## NaVS2 (P-3m1)
PBE results
volume per atom: 18.3 Å^3/atom
lab value: NaVS2 (R3m): volume 16.98 Å³/atom (diffraction)

## Ba2BiNbO6 (P4/mmm)
SevenNet-0 (machine-learned potential) results
formation energy per atom: -2.36 eV per atom

## MoSeTe, sheet, uniaxial strain of +3% parallel to the shortest primitive vector
PBEsol results
lowest Γ-point phonon frequency excluding acoustic modes (imaginary reported as negative): 136.3 cm-1

## SbAsN2, sheet, strained +0.75% along both in-plane axes
PBE results
E_vac − E_CBM: 3.05 eV

## NbWMo2S8 (Pmm2)
GFN1-xTB (tight binding) results
lowest Γ-point phonon frequency excluding acoustic modes (imaginary reported as negative): 19.62 cm-1

## Cu2NF (P-4m2), +3% equibiaxial strain in (001)
PBEsol results
computed E_g: 0.00 eV

## BaSrBi (I4/mmm)
PBEsol results
cell parameter a: 5.065 Å
c: 18.55 Å
mass per unit volume: 6.058 g/cc
average distance from each atom to its closest neighbor: 3.425 Å
minimum first-shell distance around Bi: 3.347 Å
distance from bismuth to the furthest atom in its first coordination sphere: 3.666 Å

## T2-Ta5B2Si
PET-OMat-S (machine-learned potential) results
remark: without LO-TO splitting
top zone-centre optical mode: 577 cm-1

## half-Heusler LiZnP, ε_[110] = +0.75%, uniaxial
PBEsol results
remark: doubtful
effective mass of electrons: 0.32 mₑ

## Sn4SSeTe6 (Pm), in the Mo4SSeTe6 lattice
rev-vdW-DF2 results
remark: doubtful: the cells may differ in a second way, such as a distortion that only some of them made, so their differences needn't come from the stated change
density of states within about 0.4 eV of the Fermi energy: 0.573 states/eV per atom

## Zr3Si3N8 (Pm)
r2SCAN results
remark: doubtful
hole effective mass (harmonic mean over directions): 1.462 mₑ

## In3GaP3Sb (Pmm2)
WC results
volume per atom: 26.3 Å^3/atom